{"compound": "CaMgAu2", "space_group": "C2/m", "method": "DFT (PBEsol)", "volume [Å³ per atom]": 21.2}
{"compound": "Al4InAsSb4", "space_group": "R3m", "method": "CHGNet 0.3.0 (machine-learned potential)", "volume [Å³ per atom]": 29.5}
{"compound": "Zn2BeMnO4", "space_group": "I-42m", "system": "ε_[110] = -1.6%, uniaxial", "method": "CAM-B3LYP", "volume [Å³ per atom]": 10.6}
{"compound": "Ti3Ta2N5", "space_group": "P-6m2", "method": "HSE06 hybrid DFT", "volume [Å³ per atom]": 10.1}
{"compound": "zinc-blende manganese(II) oxide", "method": "r2SCAN+rVV10", "volume [Å³ per atom]": 13.4, "experiment": "MnO (Fm-3m): volume = 10.97 Å³/atom (diffraction)"}
{"compound": "Ga3InP2Sb2", "space_group": "R3m", "method": "PET-OMAD-S (machine-learned potential)", "volume [Å³ per atom]": 25.4}
{"compound": "PdRh2MgB", "space_group": "P4/mmm", "method": "DFT (PBEsol)", "volume [Å³ per atom]": 13.6}
{"compound": "AgCu", "space_group": "P-6m2", "method": "optB88-vdW", "volume [Å³ per atom]": 15.1}
{"compound": "beryllium sulfide", "space_group": "P4_2/mnm", "method": "PET-OMAD-S (machine-learned potential)", "volume [Å³ per atom]": 14.8}
{"compound": "Mg5ZnS2Te4", "space_group": "P3m1", "method": "HSE06 hybrid DFT", "volume [Å³ per atom]": 29.1}
{"compound": "r-BN", "space_group": "R3m", "system": "+3% uniaxial strain along [11-20]", "method": "r2SCAN+rVV10", "volume [Å³ per atom]": 9.0, "experiment": "unstrained BN (F-43m): volume = 5.91 Å³/atom (diffraction)"}
{"compound": "Ba2H2AtCl", "space_group": "P4mm", "method": "SCAN+rVV10", "volume [Å³ per atom]": 27.6}
{"compound": "Ir6WZr", "space_group": "P4/mmm", "method": "DFT (PBEsol)", "volume [Å³ per atom]": 14.8}
{"compound": "Sc2PS", "space_group": "C2/m", "method": "r2SCAN meta-GGA", "volume [Å³ per atom]": 18.3}
{"compound": "RbKMgH4", "space_group": "I4mm", "system": "at 15 GPa", "method": "r2SCAN+D3(BJ)", "volume [Å³ per atom]": 11.6}
{"compound": "Al2ZnGeN4", "space_group": "I-42m", "method": "r2SCAN meta-GGA", "volume [Å³ per atom]": 10.9}
{"compound": "shirokshinite (Mg2NaKSi4O10F2)", "system": "ε_[100] = -1.5%, uniaxial", "method": "DFT (PBEsol)", "volume [Å³ per atom]": 12.1, "experiment": "unstrained Mg2NaKSi4O10F2 (C2/m): volume = 12.02 Å³/atom (diffraction)"}
{"compound": "BeCdSi2Bi4", "space_group": "I-4", "method": "DFT (PBEsol)", "volume [Å³ per atom]": 29.8}
{"compound": "MoSSe", "space_group": "Cm", "method": "rVV10", "volume [Å³ per atom]": 19.9}
{"compound": "Sn2AuCa3", "space_group": "P4/mmm", "method": "BEEF-vdW", "volume [Å³ per atom]": 27.9}
{"compound": "magnesium cyanamide", "space_group": "Pnma", "method": "N12", "volume [Å³ per atom]": 10.3}
{"compound": "Ta2CrRuN2", "space_group": "P4mm", "method": "r2SCAN+rVV10", "volume [Å³ per atom]": 11.4}
{"compound": "PbTi3", "space_group": "Cmcm", "method": "r2SCAN meta-GGA", "volume [Å³ per atom]": 18.4}
{"compound": "AgPdMg2", "space_group": "P4/mmm", "method": "SCAN+rVV10", "volume [Å³ per atom]": 16.3}
{"compound": "Zn5Hg3S5Se3", "space_group": "P3m1", "system": "(0001) plane strained biaxially by +1.2%", "method": "Stillinger-Weber (force field)", "volume [Å³ per atom]": 23.0}
{"compound": "AlGa2ScN4", "space_group": "Cmmm", "system": "(010) plane strained biaxially by +1%", "method": "PET-MAD-S 1.6 (machine-learned potential)", "volume [Å³ per atom]": 9.7}
{"compound": "BiAuOTe", "space_group": "Cmme", "method": "DFT (PBEsol)", "volume [Å³ per atom]": 21.2}
{"compound": "InB4P4Sb", "space_group": "Imm2", "method": "DFT (PBEsol)", "volume [Å³ per atom]": 15.0}
{"compound": "AgCuZr6", "space_group": "Pm-3", "method": "DFT (PBEsol)", "volume [Å³ per atom]": 20.0}
{"compound": "WV2", "space_group": "Fmmm", "method": "r2SCAN meta-GGA", "volume [Å³ per atom]": 14.1}
{"compound": "HgZn3Se2Te2", "space_group": "R3m", "system": "+1% uniaxial strain along [1-100]", "method": "MACE-MPA-0 (machine-learned potential)", "volume [Å³ per atom]": 28.5}
{"compound": "Al3NiPtRh", "space_group": "P3m1", "system": "(0001) plane strained biaxially by -3%", "method": "BEEF-vdW", "volume [Å³ per atom]": 13.2}